TM gives LaFeIrSi2 in I-4m2 a volume of 16.6 Å³/atom.
DFT (PBEsol) predicts that Na2LaBiSe2S2 in P2/m has a volume of 25.7 Å³/atom.
DFT (r2SCAN) predicts that W2RuNi in Pmm2 has a volume of 14.0 Å³/atom.
hybrid DFT (HSE06) predicts that LuInS2 in P63/mmc has a volume of 24.8 Å³/atom.
MACE-MPA-0 (machine-learned potential) gives Pd2Pt2Al in C2/m a volume of 15.1 Å³/atom.
EAM (force field) gives W3Ta4Mo5 in Imm2 a volume of 16.4 Å³/atom.
MACE-MPA-0 (machine-learned potential) predicts that CdZnS2 in R3m (-0.8% uniaxial strain along [0001]) has a volume of 23.1 Å³/atom.
PET-OMat-S (machine-learned potential) gives ZrMoZn4 in F-43m (-0.5% biaxial strain in the (111) plane) a volume of 15.3 Å³/atom.
hybrid DFT (HSE06) predicts that Lu2Zr2S7 in Fd-3m has a volume of 23.0 Å³/atom.
mBEEF predicts that B2Al2P3Sb in R3m has a volume of 16.4 Å³/atom.
SCAN+rVV10 gives Sc2RuCo3 in R-3m a volume of 14.1 Å³/atom.
DFT (PBEsol) gives BaSrZn2In2 in P-3m1 a volume of 27.9 Å³/atom.
DFT (PBEsol) gives Hg4S3Se in Cm a volume of 26.2 Å³/atom.
DFT (r2SCAN) predicts that ZnTl2SnP4 in I-42m has a volume of 25.0 Å³/atom.
r²SCAN+D3(BJ) predicts that Ge3N4 in P31c (-2.4% uniaxial strain along [11-20]) has a volume of 12.2 Å³/atom.
DFT (LDA) gives Cu4BP in P4/mmm a volume of 11.4 Å³/atom.
r²SCAN+D3(BJ)-ATM predicts that 2H-YCuO2 in P6_3/mmc (+0.8% uniaxial strain along [0001]) has a volume of 15.2 Å³/atom.
rMS-RPBEl gives MgAu3 in I4/mmm a volume of 17.1 Å³/atom. As measured, MgAu3 (Cmcm) has a volume of 16.92 Å³/atom (diffraction).
PET-OMat-S (machine-learned potential) predicts that NiAuPb2 in P-3m1 has a volume of 22.5 Å³/atom.
hybrid DFT (HSE06) predicts that BaPtInSn2 in Imm2 has a volume of 27.0 Å³/atom.
DFT (PBEsol) predicts that CdMg3ZnS2Te3 in Cm (-0.8% biaxial strain in the (001) plane) has a volume of 27.7 Å³/atom.
r²SCAN+D3(BJ)-ATM gives NbVAu2Al2 in C2/m a volume of 16.0 Å³/atom.
hybrid DFT (HSE06) predicts that PdPt5Ag2 in Immm has a volume of 15.5 Å³/atom.
GAM gives CaZn2GaSi in I-4m2 a volume of 18.3 Å³/atom.